Calculated properties

## MgSSeZn (Pmm2), at 2 gigapascals
PBEsol results
frequency of the lowest Γ-point optical mode (negative values denote imaginary frequencies): 67.77 cm^-1
κ_l,avg (300 K): 12.86 W m⁻¹ K⁻¹
lattice thermal conductivity (κ_xx + κ_yy + κ_zz)/3 at room temperature with one isotope per element: 13.49 W m⁻¹ K⁻¹

## B2Ir2LaN (I4/mmm), +1.6% strain along [001], no Poisson relaxation
HSE03 results
frequency of the lowest Γ-point optical mode (negative values denote imaginary frequencies): 100.1 cm^-1

## BrHIIn (R3m)
HSE06+D3(BJ) results
remark: doubtful: it relaxed to a cell whose proportions differ from the given one's by over 8%
frequency of the lowest Γ-point optical mode (negative values denote imaginary frequencies): 33.86 cm^-1

## Cd2Al (P-62m)
PBEsol results
frequency of the lowest Γ-point optical mode (negative values denote imaginary frequencies): 28.25 cm^-1

## Co3IrNb4 (I4/mmm)
PET-MAD-S 1.6 (machine-learned potential) results
frequency of the lowest Γ-point optical mode (negative values denote imaginary frequencies): 60.36 cm^-1

## Y3Ge2 (R-3m)
r2SCAN+D3(BJ) results
frequency of the lowest Γ-point optical mode (negative values denote imaginary frequencies): 67.40 cm^-1

## Sr2PbO4-type cadmium stannate, (100) biaxial strain, ε = -2.4%
PBEsol results
frequency of the lowest Γ-point optical mode (negative values denote imaginary frequencies): 74.10 cm^-1

## vacancy-ordered double perovskite rubidium hexachlorostannate, -1% uniaxial strain parallel to [001]
r2SCAN+D3(BJ) results
frequency of the lowest Γ-point optical mode (negative values denote imaginary frequencies): 32.85 cm^-1
ε_∞ (isotropic average): 2.822
polarization-averaged long-wavelength refractive index: 1.680
extraordinary minus ordinary refractive index: 0.000
measured: unstrained Rb2SnCl6 (Fm-3m): refractive index = 1.665 (powder, at 589 nm, grain immersion in white light)